First-principles data

compound & space group & system & functional & V/N [Å³/atom] & measured \\
\hline
samarium vanadium nickel oxide SmV4Ni3O12 & C2/m, monoclinic & - & PBE+U & 10.4 & - \\
tin magnesium oxide SnMgO2 & P21/m, monoclinic & -1.5% biaxial strain in the (001) plane & PBE+D3(BJ) & 15.8 & - \\
TiPbCSn & P3m1, trigonal & - & rev-vdW-DF2 & 20.9 & - \\
GeZr3O8 & Pmmm, orthorhombic & - & DFT (r2SCAN) & 10.5 & GeZr3O8 (I-42m): volume = 10.91 Å³/atom (diffraction) \\
Mn-Fe-Pt compound MnFe2Pt9 & P4/mmm, tetragonal & - & PET-OMat-S (machine-learned potential) & 15.0 & - \\
VNbO4 & Cmmm & - & PET-OMat-S (machine-learned potential) & 11.6 & - \\
ordered PbS0.5Se0.5 & P4/mmm, tetragonal & - & DFT (LDA) & 26.4 & - \\
tungsten trisulphide & P4/nmm, tetragonal & - & DFT-PBEsol & 29.1 & - \\
ordered Cd0.5Zn0.5S & Cm, monoclinic & -0.5% uniaxial strain along [001] & MACE-MPA-0 (machine-learned potential) & 23.0 & - \\
potassium graphite (KC8) & - & - & RPBE & 13.3 & - \\
GeZnSSe & P-6m2, hexagonal & - & DFT (LDA) & 24.5 & - \\
strontium platinum antimonide SrPtSb & P-6m2, hexagonal & - & PET-OMat-S (machine-learned potential) & 27.5 & - \\
rubidium cadmium bromide & P63/mmc, hexagonal & - & DFT-PBEsol & 32.7 & - \\
yttrium scandium nitride YSc2N3 & Cmcm, orthorhombic & - & DFT (r2SCAN) & 12.5 & - \\
Hf-Nb-Fe compound Hf3NbFe8 & P3m1, trigonal & - & PET-OMat-S (machine-learned potential) & 13.7 & - \\
wurtzite boron nitride & - & -1.5% biaxial strain in the (0001) plane & GFN1-xTB (tight binding) & 5.7 & unstrained BN (F-43m): volume = 5.91 Å³/atom (diffraction) \\
Ag-Au-Co-In compound AgAuCo2In8 & P422, tetragonal & - & PET-OMat-S (machine-learned potential) & 20.8 & - \\
yttrium tantalate & Cmc21, orthorhombic & at 10 GPa & MACE-MPA-0 (machine-learned potential) & 12.4 & YTaO4 (P2/c) at ambient pressure: volume = 12.22 Å³/atom (diffraction) \\
ordered CsSnBr1.5I1.5 & Pmmm, orthorhombic & +0.75% biaxial strain in the (001) plane & MACE-MPA-0+D3(BJ) (machine-learned potential) & 43.8 & - \\
Co-Au-In-Sn compound Co3Au3InSn & Pmm2, orthorhombic & - & DFT-PBEsol & 16.8 & - \\
FeB-type hafnium monosilicide & - & -1% uniaxial strain along [100] & DFT-PBEsol & 16.6 & unstrained HfSi (Pnma): volume = 16.97 Å³/atom (diffraction) \\
LiAuRe2O8 & I-4 & - & DFT-PBEsol & 13.1 & - \\
antimony sulfide iodide & Pnma, orthorhombic & started as Pnma & PET-OMAD-S+D3(BJ) (machine-learned potential) & 26.3 & volume = 29.73 Å³/atom (diffraction) \\
manganese cobalt silicide MnCoSi & P63/mmc, hexagonal & - & DFT-PBEsol & 11.0 & MnCoSi (Pnma): volume = 12.34 Å³/atom (diffraction) \\